Formula; Space group; Case; Functional; Result; measured
Mg3CdTe4; P-43m; -1.5% uniaxial strain along [111]; DFT-LDA; calculated band gap 1.58 eV; Mg3CdTe4 (alloy, F-43m): band gap 2.8 eV (film)
BaGa2As2; R-3m; -; DFT (PBEsol); "shear modulus (Hill average) 35.12 GPa; Young's modulus (Hill average) 86.35 GPa; elastic constant C11 103.8 GPa; elastic constant C12 23.03 GPa; elastic constant C13 32.20 GPa; elastic constant C33 96.37 GPa"; -
Ti2Ag; I4/mmm; -; DFT-LDA; "density of states within about 0.2 eV of the Fermi level 0.738 states/eV per atom; mean Fermi velocity 3.153 10⁵ m/s"; -
tetragonal Zr3CuZn2; #123; -; DFT (PBEsol); "resistivity times mean free path, ρλ (in the basal plane) 13.53 10⁻¹⁶ Ω m²; resistivity times mean free path, ρλ (along c) 17.59 10⁻¹⁶ Ω m²; Poisson's ratio (Hill average) 0.382; longitudinal speed of sound in a polycrystal 4.676 km/s; transverse speed of sound in a polycrystal 2.043 km/s; elastic Debye temperature 264.7 K"; -